At the DFT (LDA) level, α-NaFeO2-type SrHfN2 (space group R-3m) (remark: doubtful: it includes the strain energy of another functional's geometry) shows a formation enthalpy of -1.71 eV/atom. At the DFT-PBEsol level, Cu2SnS3 (space group Imm2) (at 3 gigapascals) shows a N(E) within ~0.2 eV of EF of 0.053 states/eV per atom. At the MACE-MPA-0 (machine-learned potential) level, CaCo2Si2 (space group I4/mmm) (under uniaxial strain of +2% in the [110] direction) shows a strain energy per atom of 2.939 meV atom⁻¹ and a uniaxial tensile stress (negative in compression) of 3.031 GPa. At the PET-MAD-S 1.6 (machine-learned potential) level, rock-salt ZrN (space group Fm-3m) (biaxial ε∥ = -0.8%, (110) plane) shows an atomic volume of 12.0 A^3/atom. Measurements on unstrained ZrN (Fm-3m) find a volume of 11.99 Å³/atom (diffraction). At the BEEF-vdW level, inverse Heusler Fe2CoGe shows a total magnetic moment per atom of 1.29 μB per atom. When it is measured, the saturation moment per atom is 1.25 μB (polycrystal, 5 K, SQUID magnetometry at 5 T). At the r2SCAN+SOC level, Fr2KScBr2Cl4 (space group I4/mmm) shows a formation enthalpy of -2.32 eV/atom. According to DD-RSH-CAM, Al2GaAs3 (space group R3) has a computed Eg of 1.99 eV. According to DFT (LDA), Ag5Li (space group Pmmm) has a formation enthalpy of -0.09 eV/atom.